Q: What does r²SCAN give for Fe6 Ge2 Si1 (No. 189)?
A: The E_form of the lowest-energy stoichiometric antisite pair is 0.44 eV.

Q: What does the study of doping limits (r2SCAN, against HSE06's band edges) give for Al1 B2 Bi1 O6 (No. 5)?
A: The n-type doping limit below the CBM is 1.16 eV.

Task: estimate the DD-r2SCANH with spin-orbit coupling result for Ba2 Ge1 O4 (No. 33).
Answer: excess of the smallest direct bandgap over the fundamental bandgap at the DD-r2SCANH level 0.00 eV

Q: What does r²SCAN give for interstitial Zn in Y2Ru2O7 (Fd-3m) (remark: may include the filling of a band)?
A: The E_bind (single Zn interstitial) is -1.98 eV and the voltage for inserting one zinc atom is -0.99 V.

Experimentally, Cd3As2 (I41/acd) has a formation enthalpy of -42 kJ/mol (solution calorimetry in KBr-bromine).
Task: estimate the r2SCAN+rVV10 result for alpha″-Cd3As2.
Answer: ΔH_f -0.15 eV atom⁻¹

Task: estimate the r²SCAN result for a Ga4 Ge1 S4(100) slab (No. 205).
Answer: E_surf 0.73 J m⁻²

Task: estimate the r²SCAN result for Al2 Au2 Th1 (No. 129).
Answer: mass per unit volume 11.22 g/cm^3, energy relative to competing phases -75 meV/atom, energy of cohesion 4.77 eV atom⁻¹ and DOS at E_F 0.36 per eV per atom

Q: What does the study of doping limits (r2SCAN, against HSE06's band edges) give for In1 N2 Sc1 (No. 33)?
A: The n-type doping limit below the CBM is -0.78 eV and the p-type Fermi-level pinning energy above the valence-band maximum is 0.70 eV.

Q: What does r²SCAN give for Ho2 Nb3 Si4 (No. 62)?
A: The ΔH_f is -0.89 eV atom⁻¹.

Q: What does HSE06 with spin-orbit coupling where it matters, at 300 K give for Cu2SiTe2Se (Cmc21)?
A: The valence-band DOS effective mass m_d* from HSE06 is 0.94 m0.

Task: estimate the r2SCAN+rVV10 result for Ag3 In1 Sr2 (No. 8).
Answer: bulk elastic modulus 48 GPa

As measured, Ba3Sb2O (Pbam) has a volume of 33.35 Å³/atom (293 K, diffraction).
Q: What does r2SCAN+rVV10 give for Ba3Sb2O (Cmcm)?
A: The volume is 33.9 Å³/atom.

Q: What does r²SCAN give for Sc3SbO7 (C2221)?
A: The mass per unit volume is 4.84 g/cm^3, the energy relative to competing phases is 58 meV/atom and the energy of cohesion is 6.23 eV atom⁻¹.

Task: estimate the r2SCANh result for Li16 Pd1 S32 Tl15 Zn16 (No. 1).
Answer: volume 20.8 Å³/atom

Q: What does r2SCAN+rVV10 give for the (100) surface of Ag8Cd3Ge4WTe12Se4 (Cm)?
A: The E_surf is 0.35 J m⁻².

Q: What does r²SCAN give for Au2O in the cuprite structure?
A: The ΔH_f is 0.06 eV atom⁻¹.

Q: What does OFR2 give for Al2 Fe5 Ga1 (No. 139)?
A: The volume is 11.4 Å³/atom.

Task: estimate the r2SCAN+rVV10 result for Pb4 Sb3 (No. 166).
Answer: mass per unit volume 8.77 g/cm^3, energy relative to competing phases 11 meV/atom, energy of cohesion 3.00 eV atom⁻¹ and DOS at E_F 0.35 per eV per atom

Task: estimate the r²SCAN result for Hf2N (Pnnm).
Answer: mass per unit volume 13.41 g/cm^3, energy of cohesion 7.19 eV atom⁻¹ and DOS at E_F 0.375 per eV per atom

Q: What does r2SCAN+rVV10 give for Cd2 Rh1 Tb1 (No. 63)?
A: The bulk elastic modulus is 93 GPa.

Task: estimate the HSE06 result for Ga1 Li1 Po2 (No. 122).
Answer: calculated band gap 1.39 eV

Task: estimate the r²SCAN result for C2 Ni1 Sc1 (No. 129).
Answer: ΔH_f -0.37 eV atom⁻¹

Q: What does r²SCAN give for Au1 Pb4 Rb3 (No. 59)?
A: The volume is 41.5 Å³/atom.

Q: What does r2SCAN+U+rVV10 give for a Mg1 O4 Se1(010) slab (No. 63)?
A: The E_surf is 0.86 J m⁻².